Ga3Rh2RuSc3 (space group P-62m, No. 189) was studied in r²SCAN, where its quadrupole coupling size (Ga) equals 20.7 MHz and its highest NQR line (Ga) equals 11.3 MHz.

AuPt4Pu (space group F-43m, No. 216) was studied in r²SCAN, where its formation energy equals -0.69 eV/atom.

Within r²SCAN, NaSr2OsO6 (space group P-1) is found to have a nearest neighbours (Os–O) of 1.87 Å, a nearest neighbours (Na–O) of 2.25 Å and a nearest neighbours (Sr–O) of 2.50 Å.

Y2Co2Ga (space group C2/c) was studied in r²SCAN (remark: metallic, and in good metals electrons carry most of the heat), where its bulk over shear modulus equals 2.58, its longitudinal sound speed equals 4.40 km/s, its transverse sound speed equals 2.22 km/s, its mean sound speed equals 2.49 km/s, its Debye temperature equals 281 K and its minimum lattice thermal conductivity equals 0.70 W/(m K).

When KFe3Se2O14H6 (R-3m) is measured, the volume is 10.61 Å³/atom (183 K, diffraction). KFe3Se2O14H6 (space group R-3m, No. 166) was studied in r2SCAN+U, where its volume equals 10.7 Å³/atom.

KI4Br (space group P-1, No. 2) was studied in r2SCAN+rVV10, where its formation energy equals -0.59 eV/atom.

Within r²SCAN, CoFeSb6 (space group C2/m, No. 12) is found to have a sizes of spin moments (with spin-orbit coupling, Fe) of 1.52 μB.

Within r²SCAN, PuMgNi2As2 (space group P-3m1) is found to have a magnetic moment of 0.00 μB/atom.

NbTiAs (space group Pmmn, No. 59) was studied in r²SCAN, where its calculated band gap equals 0.00 eV.

Within r²SCAN, InScAg2O4 (space group P-3m1, No. 164) is found to have an electron density of states mass of 0.41 m_e, an effective density of conduction states at 300 K of 6.5e+18 per cm³, a distance to the next conduction band of 2.09 eV, a hole mass of 1.2 m_e, a hole density of states mass of 5.6 m_e and an effective density of valence states at 300 K of 3.3e+20 per cm³.

Within r2SCAN+U, U3MgBa4O12 (space group C2/m, No. 12) is found to have a mean Bader basin volume (Ba) of 23.7 Å³, a mean Bader basin volume (Mg) of 5.4 Å³, a mean Bader basin volume (U) of 15.3 Å³ and a mean Bader basin volume (O) of 14.9 Å³.

germanium difluoride (space group C2/c, No. 15) was studied in r2SCAN + spin-orbit coupling, where its valence spin splitting equals 0.00 meV, its valence spin splitting coefficient α equals 0.00 eV Å, its conduction spin splitting equals 0.00 meV and its conduction spin splitting coefficient α equals 0.00 eV Å.

Within r²SCAN, Ti2NbAuN (space group P4/mmm) is found to have a mean interband ε2 from 800 to 2500 nm of 38.

Within r2SCAN+rVV10, KCuHg2Br6 (space group P1) is found to have a mean Bader charge (K) of 0.86 e, a mean Bader charge (Cu) of 0.56 e, a mean Bader charge (Hg) of 0.69 e and a mean Bader charge (Br) of -0.46 e.

Within r²SCAN, Sm2Co15Ga2 (space group R-3m) is found to have a site moments without 4f moments (Sm) of -0.22 μB and a site moments without 4f moments (Ga) of -0.04 μB.

Within r²SCAN, Y3Pt2Zn (space group P4/mmm) is found to have an absorption of a small sphere in water (400 to 700 nm) of 26 μm²/μm³ and an absorption of a small sphere in water (700 to 1350 nm) of 6.5 μm²/μm³.

scandium(III) sulfide (space group P-1, No. 2) was studied in r²SCAN, where its mean Bader charge (Sc) equals 1.88 e and its mean Bader charge (S) equals -1.25 e.

Within r²SCAN, Cr4TiZr (space group F-43m, No. 216) is found to have a states at the Fermi level of 0.44 per eV per atom.

Zn6PtNi5 (space group Cmmm, No. 65) was studied in r²SCAN, where its electrons per atom (filled shells, Ni 3d) equals 9.1, its band centre from the Fermi level (filled shells, Ni 3d) equals -1.69 eV, its electrons per atom (filled shells, Pt 5d) equals 9.3, its band centre from the Fermi level (filled shells, Pt 5d) equals -3.76 eV, its electrons per atom (filled shells, Zn 3d) equals 10 and its band centre from the Fermi level (filled shells, Zn 3d) equals -7.44 eV.

Within r²SCAN, Cu6Sc5Y (space group Immm, No. 71) is found to have a reflectance (450 nm) of 29 %, a reflectance (550 nm) of 41 %, a reflectance (633 nm) of 46 % and a reflectance (650 nm) of 47 %.

TaCoTe4 (space group Pmn21, No. 31) was studied in r2SCAN+rVV10, where its bulk modulus equals 37 GPa.

Zr4GeC2Bi (space group P-6m2, No. 187) was studied in r²SCAN, where its permittivity at 633 nm (ε1) equals 0.13 and its permittivity at 633 nm (ε2) equals 16.

Within r²SCAN, ZnRh9Cr2 (space group P4/mmm, No. 123) is found to have a formation energy of -0.15 eV/atom.

Y2Pt3Al4Si (space group P-4m2) was studied in r²SCAN, where its states at Fermi level with spin-orbit coupling equals 0.54 per eV per atom and its cohesive energy with spin-orbit coupling equals 5.29 eV/atom.